First-principles data

Crystal, Space group, System, Functional, Result, measured
(100) GeIrSe surface, P2_1/c, -, r²SCAN+rVV10, γ_surf 1.30 J/m2, -
trirutile Ta2VO6, -, -, r²SCAN+U+rVV10, largest atomic magnetic moment 2.13 Bohr magnetons; volume magnetization μ0M 0.00 T; energy advantage of parallel spin alignment over the best alternative arrangement -10 meV per magnetic atom, -
Cu2AuVSe4, P3_1, -, DFT (r2SCAN), net magnetization 0.00 Bohr magnetons per atom, -
GeIrS, P21/c, "temperature: 300, grain: 20", "Boltzmann equation in PET-MAD, on a structure that the potential relaxed and DFT didn't", "fractional contribution of the wave-like channel to κph at T = 300 K from the BTE using a machine-learning potential (MLP) 0.46 %; fraction of the scattering of heat-carrying phonons arising from four-phonon (4ph) processes at 300 K in a Boltzmann transport calculation with a machine learning interatomic potential (MLIP) 2.0 %; MLIP-BTE mean free path Λ50 at 50% thermal conductivity accumulation at 300 K 93.3 nm; 300 K lattice thermal conductivity (LTC) along a from the Peierls–Boltzmann equation using a machine-learned potential 19.35 W m⁻¹ K⁻¹; MLIP-BTE κl ∥ b at 300 K 21.37 W m⁻¹ K⁻¹; lattice thermal conductivity along the c axis at 300 K (BTE, MLIP) 19.39 W m⁻¹ K⁻¹", -
TiWC2, P6_3/mmc, -, DFT (PBEsol), calculated density 10.68 g/cm^3; ΔE vs. competing phases 7 meV per atom; DOS at the Fermi level 0.10 per eV per atom, -
Ca2MgSiTe, P4/nmm, -, hybrid DFT (HSE06), atomic volume 27.1 Å³ per atom, -
(10-13) Zn2PbN surface, P6_3/mmc, -, DFT (r2SCAN), γ_surf 0.33 J/m2, -
MgSnN2, Pna21, -, hybrid DFT (HSE06), theoretical direct band gap 2.32 eV; calculated density 5.13 g/cm^3; ΔE vs. competing phases -35 meV per atom, "MgSnN2 (alloy, Fm-3m): band gap = 2.3 eV"